Q: What does DFT (r2SCAN) give for NbAs (space group I41md) (+1.2% biaxial strain in the (100) plane)?
A: The c lattice constant is 11.92 Å, the theoretical density is 7.818 g/cm^3, the nearest-neighbor distance averaged over all atoms is 2.635 Å, the minimum first-shell distance around As is 2.632 Å, the d_max from As to its first coordination shell is 2.645 Å and the ε_zz (z normal to the (100) plane) is -1.094 %.
Measurements on unstrained NbAs (tetragonal, I41md) find a = 3.454, c = 11.684 Å (powder, 300 K, synchrotron XRD) and a density of 7.93 g/cm³.

Task: estimate the DFT (r2SCAN) result for orthorhombic BaRh2GeAs (space group Fmm2, #42) (remark: doubtful: two programs disagree under PBEsol).
Answer: c lattice constant 12.91 Å

Q: What does DFT (r2SCAN) give for tetragonal intermetallic V3Al (space group P4/mmm, #123) (-1.6% isotropic strain within the (100) plane)?
A: The c lattice constant is 5.755 Å, the theoretical density is 5.524 g/cm^3, the nearest-neighbor distance averaged over all atoms is 2.569 Å, the minimum first-shell distance around Al is 2.674 Å, the d_max from Al to its first coordination shell is 3.113 Å and the ε_zz (z normal to the (100) plane) is 1.492 %.

Q: What does DFT (r2SCAN) give for Pb2Fe2OS2F2 (space group I4/mmm) (at 6 GPa)?
A: The c lattice constant is 17.94 Å, the theoretical density is 7.680 g/cm^3 and the nearest-neighbor distance averaged over all atoms is 2.329 Å.

Task: estimate the DFT (r2SCAN) result for InGeGaTe3 (space group I4mm) (+2% biaxial strain in the (100) plane).
Answer: c lattice constant 19.50 Å, theoretical density 6.121 g/cm^3, nearest-neighbor distance averaged over all atoms 2.882 Å, minimum first-shell distance around Ge 2.759 Å, d_max from Ge to its first coordination shell 2.995 Å and ε_zz (z normal to the (100) plane) -1.308 %

Task: estimate the DFT-PBEsol result for rhombohedral DyAlO3 (dysprosium aluminum oxide) (space group R-3c, #167) (remark: doubtful).
Answer: c lattice constant 12.62 Å

Task: estimate the DFT (r2SCAN) result for hcp Cd (space group P6_3/mmc, #194) (-0.75% [11-20] uniaxial strain) (remark: doubtful: two programs disagree under PBEsol).
Answer: c lattice constant 5.733 Å, d_max from Cd to its first coordination shell 3.352 Å and mean lateral strain ε_lat 0.386 %
Experimentally, unstrained Cd (hexagonal, P63/mmc) has a = 2.97, c = 5.61 Å.

Task: estimate the DFT (r2SCAN) result for NaLaZrO4 (space group P4/nmm) (remark: doubtful: two programs disagree under PBEsol).
Answer: c lattice constant 13.71 Å

Task: estimate the DFT (r2SCAN) result for rhombohedral MgGeN2 (space group R-3m, #166) (+1.5% isotropic strain within the (10-10) plane).
Answer: c lattice constant 15.09 Å, theoretical density 5.388 g/cm^3, nearest-neighbor distance averaged over all atoms 2.065 Å, minimum first-shell distance around Ge 2.021 Å, d_max from Ge to its first coordination shell 2.062 Å and ε_zz (z normal to the (10-10) plane) -0.581 %
Experimentally, unstrained MgGeN2 (Pna21) has a density of 4.41 g/cm³ (X-ray density, X-ray powder diffraction).

Q: What does rVV10 give for α-V2O5 (remark: doubtful)?
A: The c lattice constant is 4.315 Å.
In the lab, it shows a = 11.51, c = 4.37 Å (single crystal, on the paper's own axes).

Q: What does DFT (r2SCAN) give for BaSiO3 (space group R-3m) (+2.4% biaxial strain in the (11-20) plane)?
A: The c lattice constant is 20.45 Å, the theoretical density is 5.774 g/cm^3, the nearest-neighbor distance averaged over all atoms is 2.016 Å, the minimum first-shell distance around Si is 1.802 Å, the d_max from Si to its first coordination shell is 1.930 Å and the ε_zz (z normal to the (11-20) plane) is -1.151 %.
As measured, unstrained BaSiO3 (orthorhombic, P212121) has a density of 4.399 g/cm³ (298 K).

Task: estimate the hybrid DFT (HSE06) result for trigonal ordered In0.25Al0.75Sb0.25As0.75 (space group P3m1, #156) (+3% isotropic strain within the (10-10) plane).
Answer: c lattice constant 14.13 Å, theoretical density 4.188 g/cm^3, nearest-neighbor distance averaged over all atoms 2.545 Å, minimum first-shell distance around Al 2.512 Å, d_max from Al to its first coordination shell 2.642 Å and ε_zz (z normal to the (10-10) plane) -1.781 %

Task: estimate the DFT (r2SCAN) result for rhombohedral RbK2LaCl6 (rubidium potassium lanthanum chloride) (space group R3, #146) (+3% [0001] uniaxial strain) (remark: doubtful: two programs disagree under PBEsol).
Answer: c lattice constant 20.96 Å

Task: estimate the hybrid DFT (HSE06) result for rhombohedral CaMgPH (space group R-3m, #166) (+1% isotropic strain within the (11-20) plane).
Answer: c lattice constant 29.45 Å, theoretical density 2.126 g/cm^3, nearest-neighbor distance averaged over all atoms 2.270 Å, minimum first-shell distance around P 2.519 Å, d_max from P to its first coordination shell 2.528 Å and ε_zz (z normal to the (11-20) plane) -0.543 %

Task: estimate the DFT-PBEsol result for triclinic HgHBr (space group P1, #1) (remark: doubtful).
Answer: c lattice constant 11.89 Å

Q: What does DFT (r2SCAN) give for Y2BiO2 (space group I4/mmm) (+4.5% uniaxial strain along [100])?
A: The c lattice constant is 13.41 Å, the nearest-neighbor distance averaged over all atoms is 2.476 Å and the d_max from Y to its first coordination shell is 2.270 Å.
As measured, unstrained Y2BiO2 (I4/mmm) has a = 3.873, c = 13.247 Å (powder).